Computed values

According to DFT-PBE, ordered Ga0.5Al0.5N in P3m1 (P3m1 order with 33% unlike pairs) has an energy relative to the P3m1 order with 17% unlike pairs of 1.064 meV/atom.

At the PET-OMAD-S (machine-learned potential) level, In2AlAs2Sb in Imm2 shows an elastic Debye temperature of 243.2 K.

According to GFN1-xTB (tight binding), gallium nitride (GaN) (+1% uniaxial strain along [0001]) has an energy relative to the unstrained cell of 0.715 meV/atom and a uniaxial stress, positive in tension of 1.774 GPa.

At the DFT-PBE level, NiAs-type PtSn in P6_3/mmc (+1% uniaxial strain along [11-20]) shows a density of states at the Fermi level of 0.385 states/eV per atom, a mean Fermi velocity of 9.420 10⁵ m/s, an energy relative to the unstrained cell of 0.338 meV/atom and a uniaxial stress, positive in tension of 0.531 GPa.

At the DFT-PBE level, Ta2NbSi6 in C222 (-0.5% biaxial strain in the (001) plane) shows a volume of 15 Å³/atom.

According to DFT-PBEsol, K4HgP2 in R-3m has a formation energy of -0.4 eV/atom.

According to DFT-PBEsol, rock-salt zinc oxide (+2% uniaxial strain along [110]) has an energy relative to the unstrained cell of 2.150 meV/atom and a uniaxial stress, positive in tension of 3.599 GPa.

According to DFT-r2SCAN, ZrAg in P4/nmm (on the lattice of TiAg) has a lowest optical phonon at the zone centre (negative if imaginary) of 113.5 cm⁻¹.

At the DFT-PBE level, Ni6PSn2 in P-62m shows a volume of 13 Å³/atom.

At the optB88-vdW level, Fe3Co4 in R-3m (+2.4% uniaxial strain along [11-20], other dimensions held) shows a calculated band gap of 0.0 eV.

At the DFT-PBE level, Y3NbO7 in Cmmm (at 5 GPa) shows a calculated smallest direct gap of 2.787 eV.

According to DFT-PBE, a nanosheet of zirconium disulfide (ZrS2) has an ionization potential of 6.5 eV.

According to PBE+D3(BJ), WTiS2Te2 in P-6m2 has a formation energy of -0.7 eV/atom.

According to DFT-PBEsol, iron monosilicide (FeSi) in P6_3/mmc (started as wurtzite) has a density of states within about 0.2 eV of the Fermi level of 1.112 states/eV per atom, a mean Fermi velocity of 2.724 10⁵ m/s, a spin polarisation near the Fermi level of -50.99 %, a largest spin moment on one atom of 1.361 μB and an energy relative to the P213 structure of 858.5 meV/atom.

At the DFT-PBEsol level, ordered Cd0.2Mg0.8O in Cm shows a volume of 13 Å³/atom.

At the HSEsol level, Ga3AlP2As2 in Cm (+1.5% uniaxial strain along [001]) shows a calculated smallest direct gap of 1.686 eV.

According to DFT-PBEsol, ordered CdS0.8Se0.2 in Imm2 (+2.4% uniaxial strain along [001]) has a lattice constant a of 4.118 Å, a lattice constant b of 20.60 Å, a lattice constant c of 6.020 Å, a density of 5.002 g/cm³, a mean distance to the nearest neighbour of 2.538 Å and a shortest distance from Se to its first shell of neighbours of 2.623 Å.

At the DFT (LDA) level, rock-salt niobium monocarbide in Fm-3m (remark: without LO-TO splitting) shows a highest zone-center phonon of 551 cm-1. As measured, it has a zone-centre TO phonon of 17 THz (zone-centre optical mode, TO and LO not distinguished).

According to DFT-PBEsol, CdZn5O6 in Pmm2 (+0.8% biaxial strain in the (001) plane) has a hole mass (harmonic mean over directions) of 0.270 m_e.

At the AM05 level, ordered NiSe0.5S0.5 in P-6m2 (+3% uniaxial strain along [1-100]) shows a density of states within about 0.2 eV of the Fermi level of 0.651 states/eV per atom and a mean Fermi velocity of 3.553 10⁵ m/s.

According to PET-OMat-S (machine-learned potential), TaMo2N3 in P-6m2 has a volume of 10 Å³/atom.

According to PET-OMat-S (machine-learned potential), Ca3Ce3Sn2 in Pmmm has a formation energy of -0.3 eV/atom.

According to PBE+U, SrCoNiF7 in C2 has a formation energy of -2.8 eV/atom.

According to LAK, Mg2Ni in I4/mcm (remark: doubtful) has a density of states within about 0.2 eV of the Fermi level of 0.288 states/eV per atom.

At the MACE-MPA-0 (machine-learned potential) level, ordered Hf0.75Ti0.25O2 in P-43m shows a volume of 11 Å³/atom.

According to PET-OMat-S+D3(BJ) (machine-learned potential), InGaAlAs3 in Cm has a volume of 25 Å³/atom.

At the optB88-vdW level, WMoS3Se in P3m1 shows a volume of 19 Å³/atom.

At the DFT-PBE level, K2NbSbO6 in Fm-3m shows a volume of 13 Å³/atom.

At the r2SCAN+rVV10 level, lead(II) sulfide (PbS) in F-43m shows a volume of 35 Å³/atom. When PbS (Fm-3m) is measured, the volume is 25.98 Å³/atom (200 K, diffraction).

At the PET-OMat-S (machine-learned potential) level, ordered Ta0.5Nb0.5P in P-6 shows a shear modulus (Hill average) of 27.33 GPa, a Young's modulus (Hill average) of 77.01 GPa, an elastic constant C11 of 162.5 GPa, an elastic constant C12 of 146.8 GPa, an elastic constant C13 of 110.8 GPa and an elastic constant C33 of 203.8 GPa.

According to DFT-PBEsol, pyrite-type osmium diselenide has a density of 11.02 g/cm³, a mean distance to the nearest neighbour of 2.468 Å, a lattice constant a of 5.942 Å and a mean distance from the Os site to its 6 nearest neighbours of 2.468 Å. In the lab, OsSe2 (Pa-3) shows a = 5.94 Å (C2 (pyrite type), diffraction).

According to DFT (LDA), SbBN2 in P-6m2 has a volume of 12 Å³/atom.